1. ZnLa2P2Te (space group P-6m2): GGA-PBEsol calculated electronic band gap 1.13 eV
2. demicheleite-(Cl) (BiSCl) (space group Pnma), +1% biaxial strain in the (001) plane, other dimensions held: r²SCAN+D3(BJ) hole eff. mass (directional harmonic avg.) 0.894 m₀, ΔE vs. the undeformed cell 0.817 meV per atom, half-trace of the in-plane stress tensor (compression negative) 0.651 GPa
3. Pd₃Cu (space group Cmmm): GGA-PBE (remark: doubtful) average vF 3.356 10⁵ m/s
4. LiMg₁₄SbO₁₆ (space group P4/mmm): PBE0@PBE calculated electronic band gap 2.94 eV
5. Hf₂TiVO₈ (space group C2/m), (001) in-plane biaxial strain of -2.4%: GGA-PBEsol longest O bond length in the first coordination shell 2.077 Å, out-of-plane strain ε⊥ for the (001) orientation 3.058 %
6. Co2CuAl2 (space group P3m1): MACE-MPA-0 (machine-learned potential) min. optical phonon freq. at Γ (imag. as negative) 122.4 cm⁻¹
7. A-type lanthanum oxide, uniaxial strain ∥ [112̄0]: +1%: MACE-MPA-0 (machine-learned potential) (remark: without LO-TO splitting) top zone-centre optical mode 408 cm⁻¹; vs experiment: unstrained La2O3 (P-3m1): highest zone-centre phonon = 408 cm⁻¹ (single crystal, Raman spectroscopy)
8. FeB-type hafnium monosilicide (space group Pnma), uniaxial strain ∥ [100]: -2%: LDA average DOS within approximately ±0.2 eV of the Fermi level 0.231 states/eV per atom
9. AlTaW₂Mo₄ (space group R3̄m): PET-OMat-S (machine-learned potential) (remark: without LO-TO splitting) top zone-centre optical mode 308 cm⁻¹
10. Al3Ga2As3Sb2 (space group R3m): GGA-PBE V/N 26.1 Å3/atom
11. Ba₂SrVO₅ (space group I4/mcm): PBE+U largest local magnetic moment (spin contribution) 0.950 μ_B
12. SiGe (space group P3̄m1): PET-OMAD-S (machine-learned potential) min. optical phonon freq. at Γ (imag. as negative) 45.64 cm⁻¹